Compound & Space group & System & Functional & Remark & Result & observed \\
\hline
tetragonal diplatinum silicide & - & - & DFT (PBE) & - & lattice parameter along the a axis 3.964 angstrom; c 6.037 angstrom; theoretical density 14.64 g cm⁻³; mean nearest-neighbour distance 2.491 angstrom; Si–neighbour distance averaged over the 8 closest atoms 2.491 angstrom & a = 3.93, c = 5.91 Å (tetragonal), density = 16.268 g/cm³ (X-ray) \\
NbC & P63/mmc & (10-10) surface, 12.8 Å film & DFT (PBE) & - & surface energy per unit area 2.0 J m-2 & NbC (Fm-3m): mean surface energy = 2.35 J/m² \\
Ga2AlAs3 & Imm2 & (010) surface, 12.1 Å film & r2SCAN meta-GGA & - & valence band maximum below the vacuum level 5.4 eV & - \\
Ru2GeSi & P21 & (100) surface, 4.8 Å film & PET-OMat-S (machine-learned potential) & - & surface energy per unit area 1.7 J m-2 & - \\
Li4Co3OF8 & Cm & neutral Li vacancy (site 4 of 4), 48-atom cell & DFT (PBEsol) & doubtful: the moment doesn't fit the electron count, so bands are partly filled on this k-mesh & net spin magnetic moment per cell 27.33 μB; maximum spin magnetic moment on a single atom 2.570 μB & - \\
(100)-oriented orthorhombic ruthenium diboride surface & - & 8.6 Å film & DFT (PBEsol) & - & mean density of states in a window of roughly ±0.2 eV centred on E$_{F}$ 0.289 states/eV per atom & - \\
GeSi$_{2}$O$_{6}$ & C222 & - & DFT (PBEsol) & - & lattice parameter along the a axis 5.143 angstrom; length of lattice vector b 9.048 angstrom; c 5.669 angstrom; theoretical density 2.830 g cm⁻³; mean nearest-neighbour distance 1.630 angstrom; Ge–neighbour distance averaged over the 4 closest atoms 1.731 angstrom & - \\
(11$\bar{2}$0)-oriented MoRu surface & P$\bar{6}$m2 & 8.2 Å film & DFT (PBE) & doubtful: it includes the strain energy of another functional's geometry & surface energy per unit area 2.6 J m-2 & - \\
(10$\bar{1}$1)-oriented CaAl2Si2-type BaCd$_{2}$As$_{2}$ surface & - & 7.1 Å film & DFT (PBE) & - & valence band maximum below the vacuum level 3.7 eV & - \\
CoB & Pnma & (100) surface, 10.3 Å film & DFT (PBE) & - & mean nearest-neighbour distance 1.935 angstrom; slab thickness d between the centres of the outermost atoms 9.240 angstrom; min. internuclear distance 1.801 angstrom & - \\
MgZnTe2 & Pmn21 & (100) surface, 8.9 Å film & PW91 & - & surface energy per unit area 0.3 J m-2 & - \\
PdTe (palladium monotelluride) & - & film, in (11$\bar{2}$0) orientation,, about 10 Å thick, with Pt for the outermost Pd & DFT (PBE) & - & WF 4.8 eV & - \\
(110)-oriented cubic cadmium selenide surface & F$\bar{4}$3m & 8.6 Å film & DFT (PBE) & - & valence band maximum below the vacuum level 5.8 eV & CdSe (wurtzite, P63mc): ionisation energy = 6.62 eV ((110) face, photothreshold) \\
Bi3V3N8 & Pm & Ge substituting for Bi (site 1 of 3), 1 in 6 & DFT-LDA & - & ΔE$_{sub}$ -1.4 eV & - \\
BaHfAl$_{4}$ & F$\bar{4}$3m & Hf-site Ta (Ta$_{\mathrm{Hf}}$), 1 in 4 & r2SCAN meta-GGA & doubtful: it includes the strain energy of another functional's geometry & ΔE$_{sub}$ 1.4 eV & - \\
perovskite potassium magnesium fluoride & - & neutral vacant F site (Va$_{\mathrm{F}}$), 40-atom cell, from the pure elements & r²SCAN+rVV10 & - & formation energy 7.3 eV & - \\
Cs$_{3}$Rb$_{3}$O$_{2}$Br$_{2}$ & Fmmm & - & DFT (PBE) & doubtful: the cell and its end members may not have kept one structure & alloy formation enthalpy from the Pm$\bar{3}$m parent compounds Rb$_{3}$OBr and Cs$_{3}$OBr 2.081 meV/atom & - \\
(11$\bar{2}$0)-oriented Si$_{2}$CGe surface & P3m1 & 3.4 Å film & r2SCAN meta-GGA & - & surface energy per unit area 0.4 J m-2 & - \\
Au & Im-3m & (111) surface, 9.4 Å film & DFT (PBE) & - & calculated band-gap energy 0.0 eV & bulk Au (Fm-3m): band gap = 0 eV (a metal, no gap) \\
(001)-oriented SrMgO$_{2}$ surface & Pnma & 11.4 Å film & DFT (PBE) & - & conduction band minimum below the vacuum level 2.8 eV & - \\
cubic strontium stannate & Pm$\bar{3}$m & - & DFT (PBE) & doubtful & static k value 91 & SrSnO3 (Pnma): static permittivity = 12 (ceramic) \\
Si$_{4}$Ge$_{3}$C & P$\bar{4}$3m & Si-site Al (Al$_{\mathrm{Si}}$), 1 in 16 & PET-OMat-S (machine-learned potential) & - & ΔE$_{sub}$ -0.2 eV & - \\
ordered GaTe$_{0.5}$Se$_{0.5}$ & P3m1 & 2D slab, 3 layers & HSEsol & doubtful & conduction band minimum below the vacuum level 4.6 eV & - \\
(11$\bar{2}$0)-oriented RuIrSi$_{4}$ surface & R$\bar{3}$m & 5.7 Å film & DFT (PBEsol) & - & mean nearest-neighbour distance 2.403 angstrom; slab thickness d between the centres of the outermost atoms 3.870 angstrom; min. internuclear distance 2.386 angstrom & - \\
W & Pm-3n & (001) surface, 3.1 Å film & DFT (PBE) & doubtful & mean density of states in a window of roughly ±0.2 eV centred on E$_{F}$ 0.935 states/eV per atom & - \\
cubic BaMoO$_{3}$ & - & neutral vacant Ba site (Va$_{\mathrm{Ba}}$), 40-atom cell, from the pure elements & DFT (PBEsol) & doubtful: the cell's symmetry or starting geometry may have kept it from a lower structure & formation energy 3.7 eV & - \\
In3GaTe2Se2 & C2 & - & DFT (PBEsol) & - & minimum optical phonon frequency ω$_{min}$ at the Γ point (imaginary modes negative) -38.14 cm^-1 & - \\
Ag$_{2}$AuSn & P3m1 & Ag-site Cd (Cd$_{\mathrm{Ag}}$) (next to 9 Ag and 3 Sn), 5.56% Cd & DFT (PBEsol) & - & mean density of states in a window of roughly ±0.4 eV centred on E$_{F}$ 0.352 states/eV per atom & - \\
(100)-oriented In$_{2}$NP surface & Pmn2$_{1}$ & 7.6 Å film & DFT (PBEsol) & - & surface energy per unit area 0.8 J m-2 & - \\
Cs$_{2}$Rb$_{2}$Cl$_{3}$Br & Pmm2 & neutral vacant Cs site (Va$_{\mathrm{Cs}}$) (site 2 of 2), under +0.8% of biaxial strain in the (100) plane ({110} on the underlying tetragonal axes), 32-atom cell, from the pure elements & MACE-MPA-0+D3(BJ) (machine-learned potential) & - & formation energy 3.4 eV & - \\
Sn3SSe2 & P-3m1 & neutral Sn vacancy (next to 6 Se), 24-atom cell, from the pure elements & MACE-MPA-0 (machine-learned potential) & - & formation energy 0.7 eV & - \\
(100)-oriented GeSc$_{2}$Se$_{2}$Te$_{2}$ surface & Imm2 & 8.4 Å film & DFT (PBEsol) & - & calculated band-gap energy 0.4 eV & - \\